Computed values

Q: What does r²SCAN+D3(BJ) give for orthorhombic Li2 O2 Pd1 (space group #71)?
A: The computed band gap is 1.54 eV.

Task: estimate the LDA result for rhombohedral Al3 As1 Ga1 P3 (space group #160) (+2.4% axial strain along [0001] at fixed cross-section).
Answer: hole mass (harmonic mean over directions) 0.286 m_e, energy relative to the unstrained cell 5.942 meV/atom and uniaxial stress, positive in tension 3.874 GPa

Q: What does PBE give for trigonal Ge2 Mg4 Ni1 Zn1 (space group #164)?
A: The largest spin moment on one atom is 0.000 μB.

Q: What does PBE give for hexagonal Ga2 Mn6 Sn4 Zr1 (space group #191)?
A: The lattice constant a is 5.347 Å and the lattice constant c is 8.759 Å.

Q: What does HSE06@PBE give for monoclinic Ge8 Se3 Te5 (space group #8) ((001) biaxial strain, ε = +3%)?
A: The computed smallest direct gap is 0.769 eV.

Task: estimate the PBE result for hcp cadmium (space group #194).
Answer: resistivity times mean free path, ρλ (along c) 10.27 10⁻¹⁶ Ω m²

Q: What does GW (G₀W₀@PBE) give for trigonal As1 Ca2 Cl1 (space group #156) ((0001) biaxial strain, ε = +3%)?
A: The computed smallest direct gap is 2.739 eV.

Task: estimate the PBE result for monoclinic Ag1 Fe3 Ni2 Pt6 (space group #12) ((010) biaxial strain, ε = +1.2%).
Answer: net magnetic moment 1.12 μB/atom

Task: estimate the PBE result for tetragonal Al1 Bi2 Ga1 (space group #115) (+2% axial strain along [001] at fixed cross-section).
Answer: energy relative to the unstrained cell 2.203 meV/atom and uniaxial stress, positive in tension 0.984 GPa

Q: What does WC give for monoclinic Mn3 O8 Zn2 (space group #12)?
A: The formation energy is -1.87 eV/atom.

Task: estimate the PBEsol result for ZnCl2 (space group Pna21) (-1.6% uniaxial strain along [010]).
Answer: volume 25.1 Å³/atom
In the lab, unstrained ZnCl2 (P21/c) shows a volume of 25.10 Å³/atom (diffraction).

Q: What does PBEsol give for YNbO4 (space group P-4m2) (remark: doubtful)?
A: The mean electron effective mass is 0.61 m_e.

Task: estimate the rev-vdW-DF2 result for rhombohedral Bi2 Ge2 Te5 (space group #160).
Answer: computed band gap 0.21 eV

Task: estimate the PET-OMat-S (machine-learned potential) result for a sheet of O8 Sn3 V2 (isotropic in-plane strain of +1.2%).
Answer: energy relative to the unstrained cell 0.747 meV/atom and mean in-plane stress, positive in tension 0.354 N/m

Q: What does PET-OMat-S (machine-learned potential) give for trigonal C1 Nb1 V1 (space group #156) (remark: without LO-TO splitting)?
A: The highest zone-center phonon frequency is 614 cm-1.

Q: What does MACE-MPA-0 (machine-learned potential) give for tetragonal Ca2 In1 O2 P1 (space group #139)?
A: The formation energy is -1.75 eV/atom.

Q: What does PBEsol give for TaNbO5 (space group Pm) (-1% uniaxial strain along [001])?
A: The longest distance from O to its first shell of neighbours is 2.152 Å and the mean transverse strain is 0.407 %.

Q: What does LDA give for rhombohedral Cu1 Ni1 Ru2 (space group #160) (constrained to the Co2NiCu lattice)?
A: The density of states within about 0.2 eV of the Fermi level is 0.953 states/eV per atom and the mean Fermi velocity is 3.739 10⁵ m/s.

Q: What does revPBE give for tetragonal Cd1 Cu1 O2 (space group #123)?
A: The computed band gap is 0.00 eV.

Task: estimate the PBEsol result for rhombohedral In2 N5 Sc3 (space group #166) (under uniaxial strain of +2% in the [0001] direction).
Answer: mean electron effective mass 0.36 m_e

Task: estimate the r2SCAN result for tetragonal Mn1 Mo1 N1 (space group #119) (remark: doubtful: it includes the strain energy of another functional's geometry).
Answer: formation energy -0.35 eV/atom

Q: What does PBE give for trigonal Au1 Ga1 Se1 Te1 (space group #156) (under 2 GPa)?
A: The computed band gap is 0.00 eV.

Q: What does HSE06 give for VMoSe3S (space group P3m1) (at 3 GPa)?
A: The net magnetic moment is 0.17 μB/atom.

Q: What does PBE give for orthorhombic Al1 Ni2 Sr2 (space group #43)?
A: The largest spin moment on one atom is 0.000 μB.

Q: What does PBE+U give for triclinic Fe2 Li14 O9 (space group #1)?
A: The net magnetic moment is 0.32 μB/atom.

Task: estimate the PBEsol result for trigonal Cu1 In2 (space group #164).
Answer: computed band gap 0.00 eV

Q: What does PBE give for ReO3-type aluminium fluoride?
A: The volume is 12.0 Å³/atom.
In the lab, AlF3 (R-3c) shows a volume of 10.90 Å³/atom (diffraction).

Task: estimate the PBEsol result for rhombohedral In2 N1 Sb1 (space group #160) (constrained to the In2NAs lattice).
Answer: density of states within about 0.2 eV of the Fermi level 0.317 states/eV per atom and mean Fermi velocity 4.669 10⁵ m/s

Q: What does rev-vdW-DF2 give for orthorhombic Ge1 Ni8 Si3 (space group #44) (under 2 GPa)?
A: The density of states within about 0.4 eV of the Fermi level is 0.501 states/eV per atom.

Q: What does rVV10 give for ZnSiN2 (space group P-6m2)?
A: The bulk modulus is 106 GPa.

Task: estimate the r2SCAN result for cubic Fe1 Mn2 Si1 (space group #225) (remark: not the ground state; doubtful).
Answer: formation energy -0.23 eV/atom

Q: What does vdW-DF-cx give for orthorhombic Ge1 Si1 V1 Zr1 (space group #25) ((001) biaxial strain, ε = +1.2%)?
A: The density of states within about 0.2 eV of the Fermi level is 0.856 states/eV per atom, the energy relative to the unstrained cell is 3.674 meV/atom and the mean in-plane stress, positive in tension is 2.937 GPa.